Calculated properties

Q: What does DFT-LDA give for a 2D form of monoclinic zirconium titanium selenide ZrTiSe4 (P2/m, monoclinic) (2 layers thick) (remark: doubtful)?
A: The WF is 5.6 eV.

Q: What does DFT (PBEsol) give for a (10-10)-oriented surface of rhombohedral Ga-Al compound GaAl (R-3m, rhombohedral) (8.3 Å thick)?
A: The WF is 4.2 eV.

Q: What does DFT (PBEsol) give for I substituting for Te in a sheet of BiSbSe2Te (1 in 7) (remark: doubtful)?
A: The WF is 4.5 eV.

Task: estimate the DFT-LDA result for the (11-20) surface of CoZnOS (P3m1) (3.4 Å film).
Answer: WF 5.0 eV

Task: estimate the DFT (PBE) result for As substituting for O (next to 1 S) in a sheet of HfZrSeS3O2 (under -2% of biaxial strain in its plane, 12.5% As) (remark: doubtful).
Answer: WF 5.0 eV

Task: estimate the DFT (PBE) result for the (11-20) surface of TiTa2NbC4 (R3m) (6.3 Å film).
Answer: WF 4.1 eV

Task: estimate the r2SCAN meta-GGA result for a (0001) film of La (about 9 Å thick).
Answer: WF 3.2 eV

As measured, FeSe (P4/nmm) has a work function of 5.05 eV (on the (001) face, by laser photoemission, on a cleaved crystal).
Task: estimate the DFT-LDA result for a sheet of FeSe (P4/nmm) (1 layer) (remark: doubtful).
Answer: WF 4.6 eV

Task: estimate the DFT (PBE) result for a (10-11) surface slab of titanium oxide Ti2O (thickness of about 11 Å, with substitution of the outermost Ti by Co).
Answer: WF 4.3 eV

Q: What does r2SCAN meta-GGA give for a (010)-oriented surface of monoclinic hafnium zirconium nitride HfZr5N6 (C2/m, monoclinic) (14.5 Å thick)?
A: The WF is 2.7 eV.

Q: What does DFT (PBE) give for a (010)-oriented surface of orthorhombic W-Mo compound WMo (Cmmm, orthorhombic) (9.0 Å thick)?
A: The WF is 4.7 eV.

As measured, MoO2 (P21/c) has a work function of 5.9 eV (photoemission spectroscopy).
Q: What does DFT (PBE) give for a (100)-oriented surface of rutile MoO2 (P4_2/mnm, tetragonal) (7.0 Å thick)?
A: The WF is 4.7 eV.

Task: estimate the r2SCAN meta-GGA result for a (111)-oriented surface of L12 PtNi3 (8.4 Å thick).
Answer: WF 4.8 eV

Task: estimate the DFT (PBE) result for a (110) surface slab of zinc cadmium oxide ZnCdO2 (≈9-Å-thick layer, film plane {100} in the underlying cubic frame, outermost Cd exchanged for Sr).
Answer: WF 2.5 eV

Q: What does DFT (PBE) give for a (110)-oriented surface of fluorite-type PtAl2 (16.8 Å thick)?
A: The WF is 4.5 eV.

Task: estimate the DFT (PBE) result for a (010)-oriented surface of monoclinic Ru-Co-Ni compound RuCo5Ni (Cm, monoclinic) (5.1 Å thick).
Answer: WF 4.4 eV

Experiment gives WTe2 (Pmn21) a work function of 4.9 eV ((001) face, laser ARPES).
Task: estimate the PBE+D3(BJ) result for a sheet of WTe2 (Pmn21) (1 layer).
Answer: WF 4.3 eV

Q: What does DFT (PBEsol) give for a (100)-oriented surface of orthorhombic titanium platinum silicide TiPtSi2 (Pmn2_1, orthorhombic) (7.1 Å thick)?
A: The WF is 3.8 eV.

Task: estimate the DFT (PBE) result for a (11-20)-oriented surface of trigonal VNbCN (P3m1, trigonal) (4.4 Å thick).
Answer: WF 3.9 eV

Q: What does DFT (PBE) give for a (110)-oriented surface of tetragonal niobium phosphide NbP (I4_1md, tetragonal) (8.2 Å thick)?
A: The WF is 3.9 eV.

Q: What does DFT (PBEsol) give for a (010)-oriented surface of orthorhombic cadmium copper germanide CdCuGe (Ima2, orthorhombic) (9.5 Å thick)?
A: The WF is 4.1 eV.

Task: estimate the DFT (PBE) result for the (11-20) surface of Ti2CN (R-3m) (7.6 Å film).
Answer: WF 3.6 eV

Q: What does DFT (PBE) give for a (10-10)-oriented surface of trigonal iron silicide Fe2Si (P-3m1, trigonal) (10.2 Å thick)?
A: The WF is 4.6 eV.

Task: estimate the r2SCAN meta-GGA result for a (11-20)-oriented surface of rhombohedral InAlAsSb (R3m, rhombohedral) (7.8 Å thick).
Answer: WF 4.0 eV